First-principles data

CHGNet 0.3.0 (machine-learned potential) gives AlB2-type ErSi2 ((0001)-plane biaxial strain: -2%) a V/N of 18.5 Å³ per atom. r²SCAN predicts that VPt2Si3 (Pmc21) ((001)-plane biaxial strain: +1%) has a mean density of states in a window of roughly ±0.4 eV centred on E_F of 0.316 states/eV per atom, a strain energy per atom of 3.311 meV atom⁻¹ and a mean in-plane stress σ_∥ (positive = tensile) of 3.609 GPa. mBJ gives Lu2ScAlO6 (P4/mmm) a conduction-band effective mass of 0.60 m_e. PBE+D3(BJ) gives Janus SnSSe (P3m1) ((0001)-plane biaxial strain: -2.4%) a strain energy per atom of 11.96 meV atom⁻¹ and a mean in-plane stress σ_∥ (positive = tensile) of -3.457 GPa. GGA-PBE predicts that Sr2ZrHfO6 (Amm2) (at 6 GPa) has a conduction-band effective mass of 0.53 m_e. LAK predicts that SrSi (Cmcm) (lattice fixed to that of CaSi) has a mean density of states in a window of roughly ±0.2 eV centred on E_F of 0.259 states/eV per atom and a ⟨v_F⟩ of 3.698 10⁵ m/s. DFT-LDA gives zinc-blende SiGe ((110)-plane biaxial strain: -0.8%) a calculated minimum direct energy gap of 1.551 eV. SevenNet-l3i5 (machine-learned potential) gives TiW2TaSi4 (Pmm2) a ΔE_f of -0.29 eV atom⁻¹. SevenNet-0 (machine-learned potential) gives Cu2Pt3 (P-3m1) a V/N of 15.5 Å³ per atom. r²SCAN predicts that ScCu2InO4 (P-3m1) has a ΔE_f of -1.96 eV atom⁻¹. DFT-LDA predicts that B2NAs (P-6m2) (on the lattice of B2NP) (remark: doubtful: the gap is so narrow that the bands may be inverted) has a conduction-band effective mass of 0.04 m_e. GGA-PBE gives MnFeCo6 (P4/mmm) a magnetization M of 1.40 μB per atom. HSEsol gives EuTiO3 (I4/mcm) a maximum local spin moment of 6.673 μ_B. GGA-PBE gives ZrGe2 (Fddd) (remark: doubtful: it includes the strain energy of another functional's geometry) a ΔE_f of -0.52 eV atom⁻¹. GW (G₀W₀@PBE) predicts that NaCl-type SrTe has a calculated minimum direct energy gap of 3.542 eV. In the lab, it shows a smallest direct gap of 3.6 eV (optical spectroscopy). r²SCAN predicts that TaMnGe4 (C2/m) has a mean density of states in a window of roughly ±0.2 eV centred on E_F of 0.366 states/eV per atom, a DOS spin polarization near E_F of 8.85 % and a maximum local spin moment of 2.729 μ_B. DFT-LDA predicts that GaAl3Sb4 (I212121) has an energy relative to the P-4m2 ordering of 0.265 meV atom⁻¹. GGA-PBE predicts that a 2D sheet of MoSSe has a mean in-plane stiffness (2D Young's modulus) of 112.3 N/m. GGA-PBEsol gives LiCo2GaO4 (C2/m) (at p = 4 GPa) a V/N of 9.1 Å³ per atom. GGA-PBE gives Cd3SeTe2 (Cm) (uniaxially strained by -0.5% along [001]) a directional harmonic mean hole mass ⟨1/m_h*⟩⁻¹ of 0.150 m_e. GGA-PBE gives Li2CoCl4 (Cmmm) ((001)-plane biaxial strain: -3%) a V/N of 18.6 Å³ per atom. SevenNet-l3i5 (machine-learned potential) predicts that BiRuO3 (R3c) has a modulus of rigidity (Hill average) of 39.62 GPa, an E_Hill of 108.5 GPa, a stiffness matrix element C11 of 235.4 GPa, a stiffness matrix element C12 of 165.5 GPa, a stiffness matrix element C13 of 113.0 GPa and a stiffness matrix element C33 of 124.8 GPa. HSE gives Ta2O5 (I4/mmm) a calculated bandgap energy of 3.02 eV. Measurements on Ta2O5 (phase not stated) find a band gap of 4.2 eV (300 K). HSE06@PBE predicts that InGaSSe (P-6m2) (-2% uniaxial strain along [1-100]) has a calculated minimum direct energy gap of 1.458 eV. GGA-PBE predicts that Au2CuIn (P4/mmm) (+3% biaxial strain in the (001) plane) has a V/N of 17.7 Å³ per atom. HSE gives a 2D sheet of CdF2 a calculated bandgap energy of 5.91 eV. r²SCAN gives Ga2BAs3 (P3m1) (at p = 1.5 GPa) a calculated bandgap energy of 0.37 eV. GGA-PBE predicts that Nb2CIn MAX phase has a V/N of 16.1 Å³ per atom. GGA-PBEsol predicts that TiO2 (P42/nmc) (lattice fixed to that of ZrO2) has a calculated minimum direct energy gap of 2.018 eV. As measured, unstrained TiO2 (anatase, I41/amd) has a smallest direct gap of 3.98 eV (experiment quoted from earlier work). GGA-PBE gives MoN (P63/mmc) (uniaxially strained by -3% along [0001]) a V/N of 10.0 Å³ per atom. Measurements on unstrained MoN (P63mc) find a volume of 10.01 Å³/atom (diffraction). r²SCAN gives Ba3HgCrO6 (C2/c) a maximum local spin moment of 2.080 μ_B. RPBE+D3 gives GeSSe (P3m1) (-1.6% biaxial strain in the (0001) plane) a strain energy per atom of 5.756 meV atom⁻¹ and a mean in-plane stress σ_∥ (positive = tensile) of -2.497 GPa.